Calculated properties

WHf(010) slab (Cmmm, no. 65) / the study of adsorption in HSE06+D4 (starting from r²SCAN's structures) / E_ads of CO (HSE06+D4) -3.24 eV
Cu2Ni3La(30-31) slab (P6/mmm, no. 191), without spin polarization / DFT-PBEsol / E_surf 1.83 J/m²
W2Y5O12 (C2/m, no. 12) / r²SCAN+U+rVV10 / K0 177 GPa
Si3P4 (I-42m, no. 121) / DFT-r2SCAN / atomic volume 19.1 Å³/atom
Sr3SbBO3 (P63/mmc, no. 194) / QSGW / minimum vertical gap Eg,dir in qsGW 4.31 eV
Nb7Ba8O24(0001) slab (P3m1, no. 156) / RPBE (remark: on the Ba side of (0001), next to Nb and O) / E_ads(dissociated H2, adjacent fragments, RPBE) 1.87 eV
ZnCu6Ti(112) slab (C2/m, no. 12) / RPBE (remark: relaxed again to a volume 9% larger than its try's) / RPBE adsorption energy of CO -1.26 eV
ScB3O6 (Ibam, no. 72) / DFT-HSE06 / magnetic moment 0.00 Bohr magnetons per atom
PtCaGe2 (Immm, no. 71), neutral vacancy on the Ca sublattice (V(Ca)) / DFT-r2SCAN / ΔM_tot per vacancy 0.00 μ_B
ZrTi2O (Cmmm) / r²SCAN+rVV10 / atomic volume 14.7 Å³/atom
rosiaite-type calcium metaantimonate, Ag interstitial defect (Ag(i)) / the study of a defect (r²SCAN, against HSE06's band edges, with one trapped carrier's self-interaction removed) / defect formation energy at mid-gap under the most favorable growth conditions 1.80 eV / formation energy of interstitial Ag at mid-gap, referenced to elemental Ag 1.80 eV
Be32Se31I (P-43m, no. 215) / DFT-r2SCAN / magnetic moment 0.00 Bohr magnetons per atom
Pa2Pb2O7 (Cc, no. 9) / DFT-r2SCAN / E_f -2.88 eV per atom
Ti2Ga2O7 (P21/c, no. 14), Co substitutional on Ga (Co(Ga)) / the study of a defect (r²SCAN, against HSE06's band edges) / defect formation energy at mid-gap under the most favorable growth conditions 0.56 eV
InCu4Mn(11-21) slab (P63mc, no. 186) / DFT-r2SCAN / E_surf 1.54 J/m²
Ti2Sc2O7 (C2/m, no. 12) / DFT-r2SCAN / EST(h⁺) 0.69 eV / self-trapped hole level depth 1.92 eV
FeHf3Si3(100) slab (C2/m, no. 12) / DFT-r2SCAN / electron work function 3.81 eV
baghdadite (ZrCa3Si2O9) / a hybrid's calculation of manganese's light (HSE06 ΔSCF on r²SCAN+U's structure, scaled to measurement) / photon energy of Mn(II) emission 2.168 eV
perovskite calcium tin oxide / derived from HSE06, and from the study of self-trapping (r²SCAN+rVV10, with the carrier's self-interaction removed), with any spin-orbit correction / calculated Eg (incl. any SOC shift) − STH level depth 2.62 eV
ZnNi15Si24(10-12) slab (P3m1, no. 156), without spin polarization / DFT-r2SCAN / E_surf 1.66 J/m²
AgGe12Si16As3 (P1) / DFT-r2SCAN / atomic volume 21.6 Å³/atom
TiMgN2 (P63/mmc, no. 194) / DFT-r2SCAN / E_f -1.37 eV per atom
alpha-cobalt (P63/mmc, no. 194), dilute solid solution of hafnium / DFT-r2SCAN / enthalpy of solution of Hf substituting for Co 0.56 eV / heat of solution of hafnium on the cobalt sublattice at the solubility limit 1.58 eV / change in supercell volume on replacing one cobalt atom with hafnium 8.9 Å³
UCd3O6(10-1) slab (P21/c, no. 14) / DFT-r2SCAN / E_surf 0.93 J/m²